compound & space group & system & theory & remark & result & measured \\
\hline
Sc$_{3}$In$_{3}$Sb$_{2}$Te$_{4}$ & No. 2 & - & DFT (r2SCAN) & - & lattice constant a 7.393 Å; lattice constant b 7.481 Å; lattice constant c 7.642 Å; density 5.816 g/cm³; mean distance to the nearest neighbour 2.956 Å & - \\
KAu$_{3}$S$_{2}$ & No. 166 & - & vdW-DF-C09 & - & formation energy -0.22 eV/atom & - \\
NaLiZnO$_{2}$ & No. 156 & -2.4% uniaxial strain along [0001] & TASK & - & mean electron effective mass 0.38 m_e & - \\
Ba2PdTe & R-3m & - & MACE-MPA-0 (machine-learned potential) & - & bulk modulus 27 GPa & - \\
Sr$_{2}$Cu$_{2}$TiSe$_{5}$ & No. 12 & - & optPBE-vdW & doubtful: it includes the strain energy of another functional's geometry & formation energy -1.20 eV/atom & - \\
AgAuGa$_{2}$Te$_{8}$ & No. 2 & - & MACE-MPA-0 (machine-learned potential) & - & formation energy -0.11 eV/atom & - \\
Li$_{6}$Sr$_{4}$TaNbN$_{8}$ & No. 5 & - & PET-MAD-S 1.6 (machine-learned potential) & - & formation energy -1.08 eV/atom & - \\
ZrTa$_{2}$SiC$_{4}$ & No. 156 & - & DFT-PBEsol & - & bulk modulus 190 GPa & - \\
SeO$_{2}$ & No. 135 & at 4.5 GPa & r2SCAN+D3(BJ) & - & volume 13.0 Å³/atom & SeO2 (P42/mbc) at ambient pressure: volume = 14.58 Å³/atom (139 K, diffraction) \\
MoH$_{3}$F$_{3}$ & No. 160 & - & DFT (LDA) & - & calculated band gap 2.18 eV & - \\
FeTi$_{2}$Si$_{2}$ & No. 12 & -1% biaxial strain in the (001) plane & PET-OMat-S (machine-learned potential) & - & volume 13.9 Å³/atom & - \\
ordered Mg$_{0.5}$Zn$_{0.5}$S & No. 115 & +0.75% biaxial strain in the (001) plane & GW (G₀W₀@HSE06) & - & calculated band gap 4.57 eV & - \\